Q: What does PET-OMat-S (machine-learned potential) give for TaNbMo2C2 (P3m1)?
A: The formation enthalpy is -0.37 eV/atom.

Task: estimate the PBE0@PBE result for cubic barium stannate (Pm-3m).
Answer: calculated E_gap 3.31 eV
In experiments on it, the band gap is 2.99 eV (cubic perovskite, single crystal, 297 K, indirect, optical transmission).

Task: estimate the LAK result for Al4Cu3Co (P3m1).
Answer: net magnetization 0.21 μB per atom

Q: What does PW91 give for Mn4CdP4S (I4/mmm) (remark: doubtful: it includes the strain energy of another functional's geometry)?
A: The formation enthalpy is -0.04 eV/atom.

Q: What does PBEsol give for SrZrO3 (Imma)?
A: The ρ is 5.507 g/cm^3, the average nearest-neighbor distance ⟨d_NN⟩ is 2.166 angstrom, the unit cell dimension a is 5.790 angstrom, the unit-cell edge length b is 8.131 angstrom, the unit-cell parameter c is 5.811 angstrom and the shortest interatomic distance involving Zr is 2.084 angstrom.
Experimentally, SrZrO3 (Pnma) has a density of 5.48 g/cm³.

Task: estimate the PET-OMat-S (machine-learned potential) result for Ag5PS4I2 (Amm2) (+2% biaxial strain in the (001) plane) (remark: without LO-TO splitting).
Answer: highest Γ-point phonon frequency 476 cm-1

Q: What does MACE-MPA-0 (machine-learned potential) give for CuCdO2 (R3m) (-0.5% uniaxial strain along [0001])?
A: The V/N is 14.2 Å³/atom.

Q: What does PBE give for Sn2Ge2TeO (P4mm)?
A: The ρ is 6.317 g/cm^3, the average nearest-neighbor distance ⟨d_NN⟩ is 2.743 angstrom, the unit cell dimension a is 3.624 angstrom, the unit-cell parameter c is 10.53 angstrom and the average Sn-site bond length (first coordination sphere) is 2.932 angstrom.

Task: estimate the PBEsol result for Ag2InSb (P4/mmm).
Answer: unit cell dimension a 4.437 angstrom, unit-cell parameter c 4.214 angstrom, ρ 9.056 g/cm^3 and average nearest-neighbor distance ⟨d_NN⟩ 3.059 angstrom

Q: What does r2SCAN give for Fe2N (diiron nitride) (P-31m)?
A: The net magnetization is 1.38 μB per atom.
Experiment gives Fe2N (ζ, Pbcn) a saturation moment per atom of 0.033 μB.

Q: What does PBEsol give for Ca2SiO4 (dicalcium silicate) (P2_1/c)?
A: The V/N is 13.3 Å³/atom.
Measurements on Ca2SiO4 (P21/c) find a volume of 12.32 Å³/atom (diffraction).

Q: What does PBE give for Cs2PtI6 (cesium platinum iodide) (Fm-3m)?
A: The V/N is 45.3 Å³/atom.
In experiments on it, the volume is 38.59 Å³/atom (diffraction).